ordered Ga0.2Al0.2In0.6Sb in Cm, No. 8 by DFT-r2SCAN → density 5.335 g/cm³, mean distance to the nearest neighbour 2.720 Å, lattice constant a 23.48 Å, lattice constant b 4.521 Å, lattice constant c 6.401 Å, β of the conventional cell 105.8 °
W2NbVO8 in Cmm2, No. 35 by DFT-PBE → density 7.875 g/cm³, mean distance to the nearest neighbour 1.965 Å, lattice constant a 6.825 Å, lattice constant b 6.896 Å, lattice constant c 5.731 Å, mean distance from Nb to its 6 nearest neighbours 2.087 Å
ordered Hf0.5Ti0.5V2H4 in I-4, No. 82 by DFT-r2SCAN → density 6.674 g/cm³, mean distance to the nearest neighbour 1.816 Å, lattice constant a 5.293 Å, lattice constant c 7.784 Å, mean distance from Hf to its 8 nearest neighbours 2.027 Å, mean distance from Ti to its 8 nearest neighbours 1.936 Å
LaScCo2Te2 in P-4m2, No. 115 by DFT-PBE → density 7.278 g/cm³, mean distance to the nearest neighbour 2.720 Å, mean distance from Sc to its 4 nearest neighbours 2.672 Å, mean distance from La to its 4 nearest neighbours 2.817 Å
ordered CdSe0.25S0.5Te0.25 in Pm, No. 6 by DFT-PBE → density 5.084 g/cm³, mean distance to the nearest neighbour 2.621 Å, lattice constant a 7.548 Å, lattice constant b 4.364 Å, lattice constant c 7.569 Å, β of the conventional cell 109.3 °
Li4Mg8GaAg3 in Pm-3m, No. 221 by DFT-PBE → density 3.431 g/cm³, mean distance to the nearest neighbour 2.883 Å, lattice constant a 6.679 Å, mean distance from Ag to its 8 nearest neighbours 2.886 Å, mean distance from Ga to its 8 nearest neighbours 2.910 Å
ZnCd2WN4 in Pc, No. 7 by DFT-r2SCAN → density 7.703 g/cm³, mean distance to the nearest neighbour 1.991 Å, lattice constant a 5.613 Å, lattice constant b 5.884 Å, lattice constant c 8.878 Å, β of the conventional cell 128.8 °
Pb4HfZrSn2O12 in Amm2 by DFT-PBEsol → density 9.067 g/cm³, mean distance to the nearest neighbour 2.127 Å, lattice constant a 8.163 Å, lattice constant b 8.204 Å, lattice constant c 8.356 Å, mean distance from Zr to its 6 nearest neighbours 2.084 Å
high-temperature barium metasilicate by DFT-PBEsol → density 4.476 g/cm³, mean distance to the nearest neighbour 1.821 Å, lattice constant a 4.555 Å, lattice constant b 5.581 Å, lattice constant c 12.46 Å, mean distance from Si to its 4 nearest neighbours 1.640 Å [expt.: density = 4.399 g/cm³ (orthorhombic, 298 K), a = 4.585, b = 5.619, c = 12.45 Å (powder XRD, on the paper's own axes)]
K4BiSbO5 in Amm2, No. 38 by DFT-PBE → density 3.727 g/cm³, mean distance to the nearest neighbour 2.292 Å, lattice constant a 6.509 Å, lattice constant b 4.120 Å, lattice constant c 18.85 Å, mean distance from Sb to its 2 nearest neighbours 1.931 Å
SnPbSe2 in P4/mmm, No. 123 by DFT-r2SCAN → density 7.076 g/cm³, mean distance to the nearest neighbour 3.050 Å, mean distance from Pb to its 6 nearest neighbours 3.050 Å, mean distance from Sn to its 6 nearest neighbours 3.050 Å
PdCuSi2Ge2 in R3m, No. 160 by DFT-PBE → density 6.068 g/cm³, mean distance to the nearest neighbour 2.506 Å, lattice constant a 4.223 Å, lattice constant c 19.74 Å, mean distance from Si to its 4 nearest neighbours 2.547 Å, mean distance from Ge to its 4 nearest neighbours 2.549 Å
ordered In0.6Al0.4As in Imm2, No. 44 by DFT-PBEsol → density 4.966 g/cm³, mean distance to the nearest neighbour 2.509 Å, lattice constant a 4.185 Å, lattice constant b 20.90 Å, lattice constant c 5.910 Å, mean distance from Al to its 4 nearest neighbours 2.471 Å
tetragonal sodium tantalate in P4/mbm, No. 127 by DFT-PBE → density 6.814 g/cm³, mean distance to the nearest neighbour 2.106 Å, lattice constant a 5.548 Å, lattice constant c 3.989 Å, mean distance from Ta to its 6 nearest neighbours 1.996 Å [expt.: a = 5.508, c = 3.882 Å (tetragonal perovskite, powder, sol-gel, 50 nm crystallites, X-ray diffraction); NaTaO3 (perovskite type, Pnma): density = 7.119 g/cm³ (X-ray cell volume)]
In3Al3AsP5 in Cm, No. 8 by DFT-r2SCAN → density 3.883 g/cm³, mean distance to the nearest neighbour 2.416 Å, lattice constant a 20.96 Å, lattice constant b 4.033 Å, lattice constant c 6.629 Å, β of the conventional cell 90.11 °
K2AuAs in Cmcm, No. 63 by DFT-PBEsol → density 5.044 g/cm³, mean distance to the nearest neighbour 2.919 Å, lattice constant a 9.915 Å, lattice constant b 7.546 Å, lattice constant c 6.162 Å, mean distance from Au to its 2 nearest neighbours 2.494 Å